[r²SCAN] NbRhIr₂ [#123]: average volume per atom = 14.7 Å³ per atom
[r²SCAN] L12 LaPd3 [Pm-3m]: average volume per atom = 18.5 Å³ per atom; vs experiment: volume = 18.85 Å³/atom (diffraction)
[r²SCAN] Y2Rh2ZnAl [Ibam]: average volume per atom = 19.3 Å³ per atom
[r²SCAN] Mg6Ir [Cmcm]: average volume per atom = 20.2 Å³ per atom
[r²SCAN] Zr₂MnFe₃ [#166]: average volume per atom = 15.1 Å³ per atom
[r²SCAN] Sr3Os2O9 [R-3m]: average volume per atom = 12.6 Å³ per atom
[r²SCAN] natrochalcite (NaCu₂H₃S₂O₁₀): average volume per atom = 9.9 Å³ per atom
[r2SCAN+rVV10] CaLaAgSe₂S [#63]: average volume per atom = 24.8 Å³ per atom
[r²SCAN] ZrRh₅Ga₄ [#123]: average volume per atom = 14.3 Å³ per atom
[r²SCAN] IrPd [#59]: average volume per atom = 14.5 Å³ per atom
[r²SCAN] ZrNbNi [#11]: average volume per atom = 17.2 Å³ per atom
[r²SCAN] BaPa₂N₄ [#227]: average volume per atom = 18.8 Å³ per atom
[r²SCAN] Ca₂Cu₉Zn₃ [#21]: average volume per atom = 14.4 Å³ per atom
[r2SCAN+rVV10] Na₂PbPaCl₈ [#10]: average volume per atom = 28.8 Å³ per atom
[r²SCAN] MgRh₆GeAs₃ [#187]: average volume per atom = 15.1 Å³ per atom
[r²SCAN] Ba₄OF₆ [#186]: average volume per atom = 20.1 Å³ per atom